Calculated properties

compound; symmetry; measured; theory; remark; result
Ni₃Co₃N₂; P321, #150; -; DFT (PBEsol); the magnetic order is undecided; net magnetization 0.00 μB per atom
Ag₃PO₄; Ccc2, #37; Ag3PO4 (cubic, P-43n): formation enthalpy -990 kJ/mol (298 K); r2SCAN meta-GGA; -; E_form -1.22 eV/atom
In₃Y₂La; P3̄m1, #164; -; DFT (PBE); -; average volume per atom 28.2 Å³ per atom
CdI2-type FeBr₂; -; saturation moment per atom 1.416 μB (in a saturating field, 4.2 K, magnetization above the metamagnetic transition at 3.15 T); DFT (PBE); -; net magnetization 0.00 μB per atom
BaFeAlSe4; P-1; -; r2SCAN+rVV10; -; "ρ 4.66 g/cm3; signed distance to the hull of all other phases (positive above) 57 meV atom⁻¹; cohesive energy 4.31 eV/atom"
Ba2CrWO6; I4/mmm; -; r2SCAN+U; -; E_form -2.73 eV/atom
wurtzite AlN; P6₃mc, #186; band gap 6.2 eV (adamantine, 300 K); DD-RSH-CAM; -; theoretical E_gap 6.47 eV
ordered Cs₀.₅K₀.₅MnP; P4/nmm, #129; -; r2SCAN meta-GGA; -; average volume per atom 25.2 Å³ per atom